* CdPt5Sb (space group P4/mmm, no. 123): optB86b-vdW density of states within about 0.2 eV of the Fermi level 0.433 states/eV per atom
* dizirconium carbide (Zr2C) (space group P-31m, no. 162): hybrid DFT (HSE06) density of states within about 0.2 eV of the Fermi level 0.740 states/eV per atom
* WHfS4 (space group P-6m2, no. 187): r2SCAN+D3(BJ) density of states within about 0.2 eV of the Fermi level 0.201 states/eV per atom
* V4WRu (space group Cmmm), -1% biaxial strain in the (001) plane: DFT-PBEsol density of states within about 0.2 eV of the Fermi level 0.494 states/eV per atom, energy relative to the unstrained cell 3.418 meV/atom, mean in-plane stress, positive in tension -4.172 GPa
* MoPdNi2Ge2 (space group P4mm, no. 99): rev-vdW-DF2 density of states within about 0.2 eV of the Fermi level 0.841 states/eV per atom
* TiZrS2Se2 (space group P-3m1, no. 164), at 6 GPa: r2SCAN+D3(BJ)+SOC density of states within about 0.2 eV of the Fermi level 0.154 states/eV per atom
* Mo3WN4 (space group P-6m2, no. 187), -0.8% uniaxial strain along [11-20]: DFT (r2SCAN) density of states within about 0.2 eV of the Fermi level 0.498 states/eV per atom, energy relative to the unstrained cell 1.078 meV/atom, uniaxial stress, positive in tension -4.419 GPa
* Zr2N (space group P-31m, no. 162): hybrid DFT (HSE06) density of states within about 0.2 eV of the Fermi level 0.594 states/eV per atom
* Ti4GeC2Sb (space group P-6m2, no. 187): WC density of states within about 0.2 eV of the Fermi level 0.566 states/eV per atom
* CsCl-type RhIn (space group Pm-3m, no. 221), +1.6% biaxial strain in the (110) plane: DFT (r2SCAN) density of states within about 0.2 eV of the Fermi level 0.535 states/eV per atom, mean Fermi velocity 4.371 10⁵ m/s, energy relative to the unstrained cell 5.736 meV/atom, mean in-plane stress, positive in tension 3.340 GPa
* fluorite-type cobalt disilicide, -1% biaxial strain in the (001) plane: hybrid DFT (HSE06) density of states within about 0.2 eV of the Fermi level 0.257 states/eV per atom, mean Fermi velocity 9.796 10⁵ m/s, energy relative to the unstrained cell 1.541 meV/atom, mean in-plane stress, positive in tension -2.174 GPa
* D022 TaPd3 (space group I4/mmm, no. 139), +3.6% uniaxial strain along [100]: WC density of states within about 0.2 eV of the Fermi level 0.382 states/eV per atom, mean Fermi velocity 5.080 10⁵ m/s
* TaVMo2 (space group C2/m, no. 12): AM05 density of states within about 0.2 eV of the Fermi level 0.812 states/eV per atom, mean Fermi velocity 5.436 10⁵ m/s
* TiNiCuAl (space group F-43m): DFT (r2SCAN) density of states within about 0.2 eV of the Fermi level 0.481 states/eV per atom, mean Fermi velocity 3.301 10⁵ m/s
* Pt3InSb (space group P-6m2), on the lattice of Ni3InSb: DFT-PBEsol density of states within about 0.2 eV of the Fermi level 0.312 states/eV per atom
* Ir3Ga2Al (space group P4/mmm, no. 123), -0.75% biaxial strain in the (001) plane: TM (remark: doubtful: the average over energy may be far from the value at the Fermi level itself, and can even change the other way) density of states within about 0.2 eV of the Fermi level 0.360 states/eV per atom
* PdAuIn2 (space group Fm-3m, no. 225), on the lattice of PdNiIn2: hybrid DFT (HSE06) density of states within about 0.2 eV of the Fermi level 0.180 states/eV per atom, mean Fermi velocity 15.62 10⁵ m/s
* Al2SbAs (space group P4/mmm, no. 123), +1.2% uniaxial strain along [110]: TM density of states within about 0.2 eV of the Fermi level 0.505 states/eV per atom, mean Fermi velocity 6.149 10⁵ m/s, energy relative to the unstrained cell 1.154 meV/atom, uniaxial stress, positive in tension 1.657 GPa
* WTiSi2C4 (space group P3m1, no. 156): DFT-PBEsol (remark: doubtful: the average over energy may be far from the value at the Fermi level itself, and can even change the other way) density of states within about 0.2 eV of the Fermi level 0.292 states/eV per atom
* WC-type niobium(III) nitride (space group P-6m2, no. 187), +1.5% shear strain between [11-20] and [1-100]: DFT (r2SCAN) density of states within about 0.2 eV of the Fermi level 0.086 states/eV per atom, energy relative to the unstrained cell 1.440 meV/atom, shear stress 2.893 GPa
* WMnNiAl (space group F-43m), +4.5% shear strain between [001] and [110]: hybrid DFT (HSE06) density of states within about 0.2 eV of the Fermi level 0.629 states/eV per atom, mean Fermi velocity 4.154 10⁵ m/s, energy relative to the unstrained cell 11.33 meV/atom, shear stress 6.332 GPa
* CuAl2 (space group P21/m): rVV10 density of states within about 0.2 eV of the Fermi level 0.304 states/eV per atom
* In4AuSb5 (space group Imm2, no. 44), on the lattice of In4GaSb5: SCAN+rVV10 density of states within about 0.2 eV of the Fermi level 0.464 states/eV per atom
* NbZrCN (space group R3m, no. 160): hybrid DFT (HSE06) density of states within about 0.2 eV of the Fermi level 0.281 states/eV per atom, mean Fermi velocity 7.634 10⁵ m/s
* Mo (space group Im-3m): DFT-PBEsol density of states within about 0.2 eV of the Fermi level 0.626 states/eV per atom, mean Fermi velocity 7.946 10⁵ m/s, Drude plasma energy (mean over directions) 8.829 eV, resistivity times mean free path, ρλ (mean over directions) 5.876 10⁻¹⁶ Ω m² [expt.: plasma energy = 5.78 eV (from infrared Drude fit, optical); Mo (Im-3m): product of resistivity and mean free path = 6.2 10⁻¹⁶ Ω m² (film, 295 K, by Fuchs' model, Fuchs-Sondheimer fit of resistivity against thickness)]
* PdIn2 (space group I4/mcm, no. 140): r2SCAN+rVV10+SOC (remark: doubtful) density of states within about 0.2 eV of the Fermi level 0.356 states/eV per atom
* Mn3Pt (space group Pm-3m, no. 221), +1% biaxial strain in the (110) plane: WC density of states within about 0.2 eV of the Fermi level 1.208 states/eV per atom, mean Fermi velocity 3.474 10⁵ m/s, spin polarisation near the Fermi level 16.09 %, largest spin moment on one atom 0.666 μB [expt.: Mn3Pt (Pm-3m): ordered moment = 3 μB (for Mn, give or take 0.3, at 77 K, by neutron diffraction, on a powder)]
* AgSb (space group Fm-3m, no. 225): SCAN+rVV10 density of states within about 0.2 eV of the Fermi level 0.474 states/eV per atom, mean Fermi velocity 12.04 10⁵ m/s
* BaIn2Sb (space group P4mm, no. 99): r2SCAN+D3(BJ) density of states within about 0.2 eV of the Fermi level 0.238 states/eV per atom, mean Fermi velocity 6.485 10⁵ m/s
* Li2CdF6 (space group Fm-3m, no. 225): WC (remark: doubtful: a missing or small moment may come from starting with too little spin, or none) density of states within about 0.2 eV of the Fermi level 0.725 states/eV per atom
* V2CrFe (space group Fm-3m): HISS density of states within about 0.2 eV of the Fermi level 0.185 states/eV per atom, mean Fermi velocity 4.403 10⁵ m/s
* HfAuAl (space group P-6m2): v2-sregTM density of states within about 0.2 eV of the Fermi level 0.485 states/eV per atom, mean Fermi velocity 5.120 10⁵ m/s